Calculated properties

Task: estimate the r2SCAN result for CaAg4Al [Cmmm].
Answer: enthalpy of formation -0.22 eV per atom

Q: What does r2SCAN give for NaNdMo2O8 [I-4]?
A: The enthalpy of formation is -2.61 eV per atom.

Task: estimate the r2SCAN result for Zr4C3O [C2/m].
Answer: enthalpy of formation -1.53 eV per atom

Q: What does r2SCAN+rVV10 give for Mn2Al [I4/mmm]?
A: The enthalpy of formation is -0.20 eV per atom.

Q: What does r2SCAN give for LiAgGa [P6_3/mmc]?
A: The enthalpy of formation is -0.20 eV per atom.

Task: estimate the HSEsol result for TlCl2 [I4_1/a].
Answer: enthalpy of formation -0.89 eV per atom

Q: What does r2SCAN+rVV10 give for BaAgBiSe3 [P2_1/m]?
A: The enthalpy of formation is -1.03 eV per atom.

Experiment gives CaAl12O19 (P63/mmc) a formation enthalpy of -10720 kJ/mol (298 K, alkali borate solution calorimetry at 1063 K).
Task: estimate the r2SCAN0 result for magnetoplumbite-type calcium hexaaluminate.
Answer: enthalpy of formation -3.39 eV per atom

Q: What does r2SCAN+rVV10 give for Pt2ZnGa [Fm-3m]?
A: The enthalpy of formation is -0.56 eV per atom.

Task: estimate the r2SCAN+D4 result for ScSe5 [Cmcm].
Answer: enthalpy of formation -0.70 eV per atom

Q: What does r2SCAN+rVV10 give for Y3ScO6 [R-3]?
A: The enthalpy of formation is -3.92 eV per atom.

Q: What does r2SCAN give for La6Ga11TaO28 [C2]?
A: The enthalpy of formation is -2.75 eV per atom.

Task: estimate the r2SCAN result for SrMg9Al3 [C2/m].
Answer: enthalpy of formation -0.07 eV per atom

Task: estimate the r2SCAN result for Ni3AlO6 [P-3m1].
Answer: enthalpy of formation -1.58 eV per atom

Measurements on Be(OH)2 (P212121) find a formation enthalpy of -904 kJ/mol (298 K).
Task: estimate the r2SCAN result for behoite (beryllium hydroxide).
Answer: enthalpy of formation -1.82 eV per atom

Q: What does r2SCAN give for ScReSi [Pnma]?
A: The enthalpy of formation is -0.69 eV per atom.

When ScAl3 (Pm-3m) is measured, the formation enthalpy is -0.451 eV/atom (L12 ordered cubic, 300 K).
Task: estimate the r2SCAN result for L12 scandium trialuminide.
Answer: enthalpy of formation -0.48 eV per atom

Task: estimate the r2SCAN result for CaAg2Ge2 [I4/mmm].
Answer: enthalpy of formation -0.32 eV per atom

Task: estimate the r2SCAN result for LaTiN2 [R-3m].
Answer: enthalpy of formation -1.54 eV per atom

Q: What does r2SCAN give for Na2In2GeS6 [Cc]?
A: The enthalpy of formation is -0.93 eV per atom.

Q: What does r2SCAN+U+rVV10 give for CrTaO5 [P4/n]?
A: The enthalpy of formation is -2.37 eV per atom.

Q: What does r2SCAN give for Nd6IrO12 [R-3]?
A: The enthalpy of formation is -3.07 eV per atom.

Q: What does r2SCAN give for Pt7InGe2 [I4/mmm]?
A: The enthalpy of formation is -0.44 eV per atom.

Q: What does r2SCAN+rVV10 give for SrAl12O19 [P63/mmc]?
A: The enthalpy of formation is -3.38 eV per atom.